Calculated properties

Within DFT (PBE), hafnium titanate (HfTiO4) in No. 141 is found to have a theoretical density of 6.517 g cm⁻³, a mean nearest-neighbour (NN) spacing of 1.860 Å, a c of 6.405 Å and an average distance from Hf to its 8 nearest neighbors of 2.240 Å. When HfTiO4 (Pbcn) is measured, the density is 7.21 g/cm³. Within PET-MAD-S 1.6+D3(BJ) (machine-learned potential), a neutral Hg vacancy (site 3 of 4) in Hg4ZnTe5 in Cm (30-atom cell, from the pure elements) is found to have a formation energy of 1.37 eV. The point defect Vac_Al^0 (site 2 of 3) in InAl5N6 in No. 10 (24-atom cell, from the pure elements) was studied in DFT (PBE) (remark: doubtful: it includes the strain energy of another functional's geometry), where its formation energy equals 6.82 eV. Within SevenNet-l3i5 (machine-learned potential), the B1 indium nitride(001) surface (9.3 Å film) is found to have a surface energy of 0.63 J/m^2. Within PET-OMat-S (machine-learned potential), the YBe2N2Br(11-20) surface in No. 187 (9.4 Å film) (remark: doubtful: the cells may differ in a second way, such as a distortion that only some of them made, so their differences needn't come from the stated change) is found to have a surface energy of -0.84 J/m^2. Within MACE-MPA-0 (machine-learned potential), Al3Lu in No. 194 is found to have a G_VRH of 31.15 GPa, a VRH-averaged elastic modulus E of 82.10 GPa, a C11 of 92.36 GPa, a C12 of 54.06 GPa, a C13 of 65.46 GPa and a C33 of 144.8 GPa. Within rev-vdW-DF2, a sheet of WMoO6 in Pm (2 layers) is found to have a calculated electronic band gap of 0.66 eV. the Li4PH(001) surface in No. 88 (9.0 Å film) was studied in WC, where its electron affinity χ equals 1.91 eV. A (11-20) slab of sodium lutetium sulfide (NaLuS2) in No. 166 (5.8 Å film) was studied in DFT (PBE) (remark: doubtful: it includes the strain energy of another functional's geometry), where its surface energy equals 1.01 J/m^2. Within PBE+D3(BJ), a 2D sheet of ReTaS4 in No. 6 (3 layers) is found to have a mean nearest-neighbour (NN) spacing of 2.402 Å, a thickness d from the bottommost to the topmost atom of 15.30 Å and a mean spacing of neighbouring layers of 6.052 Å. A sheet of Hf3SnSe8 in P-3m1 (1 layer) was studied in DFT-LDA (remark: doubtful), where its WF equals 5.86 eV. Within DFT-LDA, a 2D sheet of γ-indium monoselenide (1 layer) is found to have an electron affinity χ of 4.46 eV. Experiment gives InSe (layered, R3m) an electron affinity of 4.45 eV (few layers).